With RPBE+D3, we obtain for ordered P2S1.5Se1.5 (Cm) a calculated band gap of 0.00 eV. Calculations on RuV2NbO8 (C2/m) with DFT-PBE yield a mean distance from the Ru site to its 6 nearest neighbours of 2.032 Å. Calculations on Ga3AsSb2 (Imm2) (under biaxial strain of +1.6% in the (001) plane) with DFT-PBEsol yield a volume of 27.1 Å³ per atom. With DFT-PBEsol, we obtain for alpha-LiAlO2 (R-3m) (-1.2% biaxial strain in the (0001) plane) (remark: without LO-TO splitting) a highest zone-center phonon of 729 cm⁻¹. Calculations on rock-salt HgTe with DFT-r2SCAN yield a volume of 28.3 Å³ per atom. As measured, HgTe (F-43m) has a volume of 33.85 Å³/atom (diffraction). Calculations on ordered W0.5Mo0.5Co3 (P-6m2) (at 10 gigapascals) with DFT-PBEsol yield a density of states within about 0.2 eV of the Fermi level of 0.848 states/eV per atom, a spin polarisation near the Fermi level of -1.07 % and a largest spin moment on one atom of 0.261 μB. Calculations on WMoRh3Al7 intermetallic (P312) with DFT (LDA) (remark: doubtful: it includes the strain energy of another functional's geometry) yield a formation energy of -0.35 eV per atom. Calculations on ThGa12 intermetallic (Fm-3m) with DFT-PBEsol yield a density of states within about 0.4 eV of the Fermi level of 0.386 states/eV per atom, a shear modulus (Hill average) of 22.13 GPa, a Young's modulus (Hill average) of 59.44 GPa, an elastic constant C11 of 74.34 GPa, an elastic constant C12 of 57.64 GPa and an elastic constant C44 of 41.47 GPa. Calculations on a nanosheet of AgGaSeTe with DFT-PBEsol (remark: doubtful) yield a work function of 4.82 eV. Calculations on a nanosheet of NiFI with WC (remark: without LO-TO splitting) yield a highest zone-center phonon of 300 cm⁻¹. Calculations on LaSc3B4O12 (R32) (on the lattice of LaFe3B4O12) with DFT-PBEsol yield a hole mass (harmonic mean over directions) of 1.345 m_e. Calculations on tetragonal PbTiO3 (P4mm) (-0.8% biaxial strain in the (110) plane) with PBE+U yield a volume of 13.7 Å³ per atom. Experiment gives unstrained PbTiO3 (P4mm) a volume of 12.62 Å³/atom (298 K, diffraction). Calculations on niobium vanadium nitride (Nb4VN5) (C2/m) with DFT-PBE (remark: not the ground state) yield a lattice constant a of 10.25 Å, a lattice constant b of 3.075 Å, a lattice constant c of 7.593 Å, a density of 7.829 g/cm³, a mean distance to the nearest neighbour of 2.146 Å and a β of the conventional cell of 119.2 °. Calculations on TaNbO5 (Pm) (+2% biaxial strain in the (010) plane, other dimensions held) with CHGNet 0.3.0 (machine-learned potential) (remark: doubtful) yield an energy relative to the unstrained cell of 16.08 meV/atom and a mean in-plane stress, positive in tension of 7.410 GPa. With DFT-PBEsol, we obtain for δ1-MoN (ε_[1-100] = +2%, uniaxial) a lowest optical phonon at the zone centre (negative if imaginary) of 487.0 cm⁻¹. With GLLB-SC, we obtain for Al4AsSb3 (Cm) (+1.5% biaxial strain in the (010) plane, other dimensions held) a hole mass (harmonic mean over directions) of 0.224 m_e. With PET-OMAD-S (machine-learned potential), we obtain for Ag3CuCl2Br2 (R-3m) a volume of 20.3 Å³ per atom. With DFT (LDA), we obtain for NaLiTaNbO6 (R3) a formation energy of -2.90 eV per atom. With DFT-PBEsol, we obtain for Zr3Ti3C2N4 (Cm) (ε_[010] = +1%, uniaxial) a density of states within about 0.4 eV of the Fermi level of 0.335 states/eV per atom, an energy relative to the unstrained cell of 1.369 meV/atom and a uniaxial stress, positive in tension of 4.125 GPa. Calculations on H2YGaO4 (Pm) with GLLB-SC (remark: doubtful) yield a hole mass (harmonic mean over directions) of 2.495 m_e. With WC, we obtain for MgAl2CGe (P3m1) a density of states within about 0.2 eV of the Fermi level of 0.166 states/eV per atom. Calculations on lead zirconium oxide (PbZrO3) (Pm-3m) (at the lattice parameters of PbTiO3) with DFT-PBEsol yield a mean distance to the nearest neighbour of 2.124 Å and a mean distance from the Zr site to its 6 nearest neighbours of 1.962 Å. With PET-OMat-S (machine-learned potential), we obtain for FeIr2Ni intermetallic (P4/mmm) (remark: not the ground state) a lowest optical phonon at the zone centre (negative if imaginary) of 116.7 cm⁻¹. Calculations on Au4AgIn2Sn intermetallic (Pmm2) with DFT-PBE yield a formation energy of -0.11 eV per atom. Calculations on titanium niobium nickel carbide (Ti2Nb2Ni2C) (I-4m2) with DFT-PBE yield a magnetic moment of 0.00 μB per atom. Calculations on ThHg2 (P63/mmc) with LAK (remark: doubtful: it includes the strain energy of another functional's geometry) yield a formation energy of 0.08 eV per atom. With optB88-vdW, we obtain for MoMnAl intermetallic (I4mm) a density of states within about 0.2 eV of the Fermi level of 0.489 states/eV per atom and a mean Fermi velocity of 3.337 10⁵ m/s. With GLLB-SC, we obtain for ordered Ge0.5Sn2.5N4 (Pm) (+4.5% [001]/[010] shear strain) a calculated band gap of 1.22 eV. Calculations on cubic SrTiO3 (Pm-3m) (ε_[001] = +1%, uniaxial) with PET-OMAD-S (machine-learned potential) yield a volume of 11.8 Å³ per atom. Measurements on unstrained SrTiO3 (Pm-3m) find a volume of 11.91 Å³/atom (diffraction). With PET-OMat-S (machine-learned potential), we obtain for TiMnGa2 (Cmmm) a formation energy of -0.31 eV per atom. With DFT-PBEsol, we obtain for lead tin titanium oxide (Pb2SnTiO6) (P4mm) (under biaxial strain of -2% in the (001) plane) a lattice constant a of 5.502 Å, a lattice constant c of 4.350 Å, a density of 8.536 g/cm³, a mean distance to the nearest neighbour of 2.031 Å, a shortest distance from Ti to its first shell of neighbours of 1.746 Å and a longest distance from Ti to its first shell of neighbours of 1.943 Å. With DFT-r2SCAN, we obtain for potassium manganese fluoride (K3MnF7) (P4/mbm) a magnetic moment of 0.27 μB per atom.